When GaAl2N3 (space group No. 71) (-1% isotropic strain within the (001) plane) is calculated with PBE, the theoretical smallest direct gap is 2.635 eV. Measurements on GaAl2N3 (alloy, P63mc) find a band gap of 4.87 eV (film, optical transmittance and reflectance).

When ordered Ge0.25Si0.75O2 (space group No. 47) (+2.4% isotropic strain within the (001) plane) is calculated with vdW-DF-cx, the theoretical smallest direct gap is 2.803 eV.

When In6P5As (space group No. 156) is calculated with HSE06@PBE, the theoretical smallest direct gap is 1.013 eV.

We ran HSEsol on SrSbFeMnO6 (space group No. 146) and found that its largest spin moment on one atom is 4.144 μB.

We ran PET-OMat-S (machine-learned potential) on TaNbCo4 (space group F-43m) and found that its shear modulus (Hill average) is 114.6 GPa, its Young's modulus (Hill average) is 290.8 GPa, its elastic constant C11 is 336.3 GPa, its elastic constant C12 is 146.1 GPa and its elastic constant C44 is 129.8 GPa.

We ran PBE on MnFeNi2 (space group No. 12) (remark: not the ground state) and found that its formation energy is 0.08 eV per atom.

When Ba3Ti2SnO9 (space group Cmmm) (-3% biaxial strain in the (001) plane, other dimensions held) is calculated with MACE-MPA-0 (machine-learned potential), the energy relative to the unstrained cell is 31.39 meV/atom and the mean in-plane stress, positive in tension is -13.56 GPa.

When IrCu (space group No. 187) (-2.25% uniaxial deformation along [1-100]) is calculated with PBEsol, the lattice constant a is 2.617 Å, the lattice constant c is 4.295 Å, the density is 16.41 g/cm³, the mean distance to the nearest neighbour is 2.617 Å, the shortest distance from Cu to its first shell of neighbours is 2.617 Å and the longest distance from Cu to its first shell of neighbours is 2.682 Å.

When a two-dimensional (2D) nanosheet of GeSb2Se2Te2 (biaxial strain ε∥ = +0.75%) is calculated with PBEsol (remark: doubtful), the ionization potential is 5.77 eV.

We ran GLLB-SC on rhombohedral BaTiO3 (space group No. 160) (-1.2% isotropic strain within the (0001) plane) (remark: doubtful) and found that its hole mass (harmonic mean over directions) is 1.482 m_e.

We ran PBEsol on HfSiO4 (space group No. 12) and found that its formation energy is -3.06 eV per atom. As measured, HfSiO4 (hafnon (zircon structure), I41/amd) has a formation enthalpy of -2050.6 kJ/mol, or -3.5422 eV/atom (298 K, drop solution calorimetry).

We ran PBE on Si2CGe (space group No. 156) (+1% isotropic strain within the (10-10) plane) and found that its density of states within about 0.2 eV of the Fermi level is 0.243 states/eV per atom, its energy relative to the unstrained cell is 1.718 meV/atom and its mean in-plane stress, positive in tension is 1.964 GPa.

We ran PET-MAD-S 1.6 (machine-learned potential) on TiWO5 (space group No. 6) (-1.2% uniaxial deformation along [001]) and found that its volume is 11.9 Å³ per atom.

We ran r²SCAN on wurtzite Si0.5Ge0.5 (space group No. 186) and found that its volume is 21.3 Å³ per atom.

We ran PBE+D3(BJ) on ZB InP (-1% uniaxial deformation along [111]) (remark: without LO-TO splitting) and found that its highest zone-center phonon frequency is 303 cm⁻¹. Experimentally, unstrained InP (zinc blende, F-43m) has a highest zone-centre phonon of 302 cm⁻¹ (confocal micro-Raman).

We ran PBE on a two-dimensional (2D) nanosheet of RhO2 (biaxial strain ε∥ = +2%) (remark: without LO-TO splitting) and found that its highest zone-center phonon frequency is 502 cm⁻¹.

We ran PBE on In2Ga3AlN6 (space group No. 156) (+0.8% isotropic strain within the (11-20) plane) and found that its volume is 13.1 Å³ per atom.

When SrPbF4 (space group No. 166) (-1% isotropic strain within the (0001) plane) is calculated with MACE-MPA-0 (machine-learned potential), the volume is 17.3 Å³ per atom.

When a two-dimensional (2D) nanosheet of BiSb3Se6 is calculated with PBE, the ionization potential is 5.59 eV.

We ran PBEsol on RhCo3Pt (space group No. 160) (+1.6% isotropic strain within the (0001) plane) and found that its strain normal to the (0001) plane is -0.970 %.

When ordered AlP0.5Sb0.5 (space group No. 160) (sheared by +2.4% between the [1-100] and [11-20] axes) is calculated with PBE, the energy relative to the unstrained cell is 1.747 meV/atom and the shear stress is 0.922 GPa.

We ran PET-OMAD-S (machine-learned potential) on α-Ge3N4 and found that its elastic constant C44 is 80.42 GPa.

When CaLaSn6 (space group No. 123) (+2% isotropic strain within the (110) plane) is calculated with SCAN, the density of states within about 0.2 eV of the Fermi level is 0.442 states/eV per atom.

We ran revPBE on NbP (space group No. 109) (+1% isotropic strain within the (001) plane) and found that its theoretical band gap is 0.00 eV. Experimentally, unstrained NbP (non-centrosymmetric tetragonal, I41md) has a band gap of 0 eV (metallic, no gap).

When ordered Ge0.2Si0.8C (space group No. 160) (P = 1.5 GPa) is calculated with r²SCAN (remark: doubtful), the density of states within about 0.2 eV of the Fermi level is 0.158 states/eV per atom.

We ran LDA on PtIrSi2 (space group No. 31) (-1% isotropic strain within the (001) plane) and found that its volume is 14.2 Å³ per atom.

When antifluorite Na2O (+1.2% uniaxial deformation along [111]) is calculated with LDA, the static dielectric constant is 6.7. In experiments on unstrained Na2O (Fm-3m), the static permittivity is 15 (at 450 MHz).

When Ni3Cu3Al2 (space group No. 166) (in the unit cell of Ni3Cu3Sn2) is calculated with LDA, the density of states within about 0.2 eV of the Fermi level is 0.567 states/eV per atom.

We ran PBEsol+D3 on Al4Se3S (space group P3m1) and found that its theoretical smallest direct gap is 2.150 eV.

We ran r²SCAN on AgSr2CBr (space group No. 123) and found that its density of states within about 0.2 eV of the Fermi level is 0.249 states/eV per atom.

When Pb2ZrHfO6 (space group No. 25) is calculated with r²SCAN, the density is 9.004 g/cm³, the mean distance to the nearest neighbour is 2.135 Å, the lattice constant a is 4.124 Å, the lattice constant b is 8.253 Å, the lattice constant c is 4.227 Å and the mean distance from the Pb site to its 4 nearest neighbours is 2.568 Å.

We ran PBEsol on Cs3LuBr6 (space group No. 225) (remark: doubtful) and found that its hole mass (harmonic mean over directions) is 2.457 m_e.